First-principles data

LiPt2 [#227]
functional: PBE
cell length a: 7.435 Å
ρ: 12.83 g/cc
avg. NN distance rNN: 2.780 Å
experimental value: a = 7.6 Å (diffraction)

1T-SnSe2, ε_[0001] = -2.25%, uniaxial
functional: LDA
remark: without LO-TO splitting
highest Γ-point phonon frequency: 240 cm^-1

rutile TiO2 [#136], under biaxial strain of -1% in the (001) plane
functional: PBEsol
static k value: 289.4
experimental value: unstrained TiO2 (rutile, P42/mnm): static permittivity 173 (single crystal, along the principal crystal axis)

CuCr2O4 [#227], biaxially strained by +1.5% in the (111) plane, cell otherwise fixed
functional: PBE
avg. NN distance rNN: 2.002 Å
shortest bond length from Cu to its first coordination sphere: 2.037 Å
maximum first-shell Cu–neighbour separation r_max: 2.047 Å

akimotoite (MgSiO3), under biaxial strain of +3% in the (0001) plane
functional: rigid-ion Morse (force field)
strain energy: 22.02 meV/atom
average in-plane normal stress (+ tensile, − compressive): 11.61 GPa

ordered Sn0.5Ge0.5 [#225]
functional: PBE
average volume per atom: 24.3 Å³ per atom

LiLaSn2O6 [#123]
functional: MACE-MPA-0 (machine-learned potential)
average volume per atom: 13.5 Å³ per atom

Sr2YInSe5 [Cmc21]
functional: MACE-MPA-0 (machine-learned potential)
average volume per atom: 28.4 Å³ per atom

Ga2InN3 [#164], ε_[11-20] = -1%, uniaxial
functional: HSE06@PBE
computed VBM–CBM gap: 1.29 eV

Ge2V2Te5 [P-3m1], P-3m1 order with 43% unlike pairs
functional: r2SCAN+rVV10
remark: doubtful
density of states within about 0.4 eV of the Fermi energy: 0.589 states/eV per atom
degree of spin polarisation around EF: 79.98 %

W3MoS2Te6 [Pm], -1.2% uniaxial strain along [100]
functional: r2SCAN+D3(BJ)
cell length a: 6.181 Å
lattice parameter b: 3.400 Å
c lattice constant: 13.82 Å
ρ: 8.446 g/cc
avg. NN distance rNN: 2.585 Å
shortest bond length from W to its first coordination sphere: 2.393 Å

Pd [Fm-3m]
functional: PBE
density of states within about 0.2 eV of the Fermi energy: 2.237 states/eV per atom
⟨vF⟩: 2.745 10⁵ m/s
modulus of rigidity (Hill average): 44.23 GPa
isotropic Young's modulus in the Voigt–Reuss–Hill (VRH) scheme: 122.2 GPa
elastic modulus C11: 204.2 GPa
elastic modulus C12: 154.6 GPa
experimental value: shear modulus 48.1 GPa (293 K), Young's modulus 113 GPa (291 K), C11 234.1 GPa (0 K, low-temperature limit), C12 176 GPa (fcc, 298 K)

MoTe2, free-standing 2D crystal, in-plane uniaxial ε = -0.8%, ⊥ shortest lattice translation
functional: Stillinger-Weber (force field)
strain energy: 0.598 meV/atom
in-plane uniaxial stress (+ tensile, − compressive): -0.649 N/m

Fe3Co [#166], ε_[11-20] = +0.5%, uniaxial
functional: PBE
average volume per atom: 10.8 Å³ per atom

MgLiBi [#216]
functional: SevenNet-0 (machine-learned potential)
frequency of the lowest Γ-point optical mode (negative values denote imaginary frequencies): 103.4 cm^-1

In2GaN2As [#44]
functional: PBE
elastic-constant Debye temperature TD: 343.2 K

TiMo2VS8 [#187]
functional: LDA
magnetic moment per atom: 0.02 μB/atom

CSiO4 [#22]
functional: PBEsol
enthalpy of formation: -1.69 eV per atom

YScAlN3 [I4mm], at 6 GPa
functional: PBEsol
average volume per atom: 11.3 Å³ per atom

ordered AlSeCl0.5Br0.5 [#25]
functional: PBE+D3(BJ)
remark: without LO-TO splitting
highest Γ-point phonon frequency: 385 cm^-1

LiAg7 [Fm-3m], +4.5% shear strain between [001] and [110]
functional: PBE
remark: doubtful: the k-mesh, or the interpolation on it, may be too coarse
density of states within about 0.2 eV of the Fermi energy: 0.283 states/eV per atom

Sc2O2Se [#139], at 6 GPa
functional: PBEsol
computed minimum vertical band gap: 2.046 eV

ordered Ge0.5Si0.5O2 [#150]
functional: r2SCAN
average volume per atom: 16.7 Å³ per atom

Ba2TiSnO6 [#123], ε_[110] = +1.5%, uniaxial
functional: RPBE
computed minimum vertical band gap: 2.059 eV

Co2Al13Pb [#38]
functional: LAK
density of states within about 0.4 eV of the Fermi energy: 0.485 states/eV per atom

ordered PtP1.75Sb0.25 [#146]
functional: MACE-MPA-0 (machine-learned potential)
frequency of the lowest Γ-point optical mode (negative values denote imaginary frequencies): 109.2 cm^-1

Ba2Fe2OS2F2 [#139]
functional: PBEsol
remark: doubtful
magnetic moment per atom: 0.84 μB/atom

ZrTe2, sheet, +1.5% biaxial strain in its plane
functional: r2SCAN
density of states within about 0.2 eV of the Fermi energy: 0.159 states/eV per atom

PbSe [Cmcm]
functional: LDA
computed VBM–CBM gap: 0.62 eV
experimental value: PbSe (cubic, Fm-3m): band gap 0.28 eV (direct)

Ag2Ni3Sn2 [Cm], -4.5% biaxial strain in the (010) plane
functional: LAK
density of states within about 0.2 eV of the Fermi energy: 0.524 states/eV per atom

Cd5MgS5Se [#157]
functional: r2SCAN
ρ: 4.484 g/cc
avg. NN distance rNN: 2.516 Å
cell length a: 7.215 Å
c lattice constant: 6.783 Å
mean Mg-site bond distance (CN = 4): 2.491 Å

ordered ZnGe0.5Si0.5N2 [#4], under biaxial strain of -0.5% in the (001) plane
functional: PBE
strain energy: 0.620 meV/atom
average in-plane normal stress (+ tensile, − compressive): -1.778 GPa